orthorhombic Tl4Nb4O13 (Pmma, No. 51) was studied in r²SCAN+rVV10, where its ΔEf equals -2.29 eV per atom. Within HSE06+D3, rhombohedral Bi2GeTe4 (R-3m, No. 166) is found to have a theoretical direct gap Eg^dir of 0.77 eV, a theoretical fundamental gap including spin–orbit effects of 0.06 eV, a ρ_calc of 7.82 g/cm3 and a signed distance to the hull of all other phases (positive above) of 6 meV per atom. As measured, it has a band gap of 0.2 eV, a band gap of 0.19 eV (trigonal) and a density of 7.512 g/cm³ (trigonal, calculated from X-ray cell). Within HSE, Ag2InBO4 (I-4) is found to have a theoretical band gap Eg of 1.40 eV. B_{i} in rhombohedral Sc6IrO12 (R-3, No. 148) was studied in r²SCAN, where its effective volume of one added boron atom equals 11.1 Å³ and its net cell magnetic moment change ΔM for one added B atom equals 1.03 Bohr magnetons.